DD-r²SCANH predicts that monoclinic Zr3Si2GeN8 (space group Cm, monoclinic) (at 10 GPa) has a calculated band gap of 1.7 eV.
GLLB-SC predicts that Ga5P3As2 (space group C2) (+2.25% shear strain between [010] and [001]) has a calculated band gap of 1.9 eV. Experiment gives unstrained GaAs0.4P0.6 (alloy, F-43m) a band gap of 2.1 eV (300 K).
TASK gives hexagonal K2ScInO4 (space group P-6m2, hexagonal) a calculated band gap of 4.2 eV.
SG4 gives In5P2Bi2Sb (space group C2) (+0.75% biaxial strain in the (001) plane) a calculated band gap of 0.0 eV.
r²SCAN+D3(BJ)-ATM gives orthorhombic strontium stannate (space group Pnma, orthorhombic) (+5.4% shear strain between [001] and [010]) a calculated band gap of 2.6 eV. Measurements on unstrained SrSnO3 (perovskite, Pnma) find an optical gap of 4.06 eV.
r2SCAN predicts that hexagonal IrNi5 (space group P-62m, hexagonal) (+1.5% biaxial strain in the (0001) plane, other dimensions held) has a calculated band gap of 0.0 eV.
HSE06 gives orthorhombic Y2Ni2Zn (space group Immm, orthorhombic) (+0.75% shear strain between [100] and [010]) a calculated band gap of 0.0 eV.
HSE06 predicts that rhombohedral Be3CdHg3S7 (space group R3m, rhombohedral) has a calculated band gap of 1.2 eV.
HSE06 predicts that tetragonal CoCu2Ni2 (space group I4mm, tetragonal) has a calculated band gap of 0.0 eV.
HISS predicts that monoclinic La3Cu2Sn4 (space group C2/m, monoclinic) (+2% biaxial strain in the (100) plane) has a calculated band gap of 0.0 eV.
HSE06 gives hexagonal CsRbNiC2 (space group P-6m2, hexagonal) a calculated band gap of 1.5 eV.
HISS+SOC gives orthorhombic Nb16CuPt (space group Cmmm, orthorhombic) (+2.4% biaxial strain in the (010) plane) a calculated band gap of 0.0 eV.
HSE06 predicts that rhombohedral Zn3Ga2Se6 (space group R3, rhombohedral) (+1% biaxial strain in the (10-10) plane) has a calculated band gap of 2.2 eV.
r2SCAN gives rhombohedral ordered PbHgS1.5Te0.5 (space group R3m, rhombohedral) a calculated band gap of 0.5 eV.
HSE06 gives tetragonal Sr3Al2O6 (tristrontium aluminate) (space group I4/mmm, tetragonal) (+2.4% biaxial strain in the (100) plane, other dimensions held) a calculated band gap of 3.4 eV. As measured, unstrained Sr3Al2O6 (Pa-3) has a band gap of 6.3 eV.
HISS predicts that hexagonal Nb2Mn3Au (space group P63/mmc, hexagonal) (remark: doubtful: it relaxed to a cell whose proportions differ from the given one's by over 8%) has a calculated band gap of 0.0 eV.